DFT results

At the HSE06 level, S1 Sb2 Se2 [R3m] shows a computed least direct gap of 0.55 eV and a computed band gap with spin-orbit coupling of 0.40 eV. In experiments on S1 Sb2 Se2 (alloy, Pnma), the band gap is 1.25 eV (nanostructure, optical absorption).

According to r²SCAN, Ge1 Os2 [Pnma] has a net moment of 0.00 μB per atom.

According to r²SCAN+rVV10, Ni1 Rb2 Se4 Ta1 [C2/c] has an energy of formation of -1.07 eV per atom.

At the r²SCAN level, the B1 N3 Zr4 (201) surface [Cmmm] (remark: on (201), next to B and Zr) shows a barrier to splitting gaseous H2 in r2SCAN of 0.091 eV, a barrier to splitting adsorbed H2 in r2SCAN of 0.28 eV, a transition-state energy for splitting H2 in r2SCAN of 0.09 eV and an energy of H2's fragments side by side in r2SCAN of -0.31 eV.